LDA predicts that TaMoS2Se2 (P-6m2, No. 187) has an electronic density of states near the Fermi level (within about 0.2 eV) of 0.462 states/eV per atom.
PBE gives AgAl7 (R-3m, No. 166) (at the lattice parameters of CuAl7) a theoretical Eg of 0.00 eV.
PBE predicts that yttrium tantalate (I-4m2, No. 119) has a theoretical direct band gap of 3.034 eV. In experiments on YTaO4 (C2/c), the optical gap is 5.0 eV (single crystal, absorption edge from Tauc plots of polarized transmittance).
WC predicts that bismuth-IV (Cmce, No. 64) has an electronic density of states near the Fermi level (within about 0.2 eV) of 0.526 states/eV per atom.
LDA gives CoNiGe2 (Pmc2_1, No. 26) (uniaxial strain ε = +1% along [010]) a unit-cell parameter a of 3.320 angstrom, a unit cell dimension b of 5.852 angstrom, a unit-cell parameter c of 5.186 angstrom, a density of 8.664 g/cm³, a mean nearest-neighbour distance of 2.292 angstrom and a d_min(Co–first shell) of 2.286 angstrom.
PBEsol predicts that Cu2GaAlTe4 (I-4, No. 82) ((001)-plane biaxial strain: +1%) has a cell volume per atom of 27.1 Å³ per atom.
GFN1-xTB (tight binding) gives WMo3S5Se3 (Cm, No. 8) ((100)-plane biaxial strain: +1.6%) a theoretical direct band gap of 1.454 eV.
PBEsol predicts that AuPdSn2 (P-3m1, No. 164) has an E_f of -0.39 eV atom⁻¹.
r²SCAN+rVV10 predicts that ScPbAsBr2 (P-6m2, No. 187) has a reciprocal of the direction-averaged inverse hole effective mass of 1.168 m₀.
PBE predicts that Ba3Sc2S6 (I4/mmm, No. 139) has a minimum optical phonon frequency ω_min at the Γ point (imaginary modes negative) of 43.88 cm^-1.
WC gives BaAl2SnO6 (R32, No. 155) (P = 5 GPa) (remark: doubtful: the gap is so narrow that the bands may be inverted) a reciprocal of the direction-averaged inverse hole effective mass of 0.993 m₀.
AM05 predicts that Sc2AlN3 (Immm, No. 71) ((001)-plane biaxial strain: +3%) has a reciprocal of the direction-averaged inverse hole effective mass of 0.427 m₀.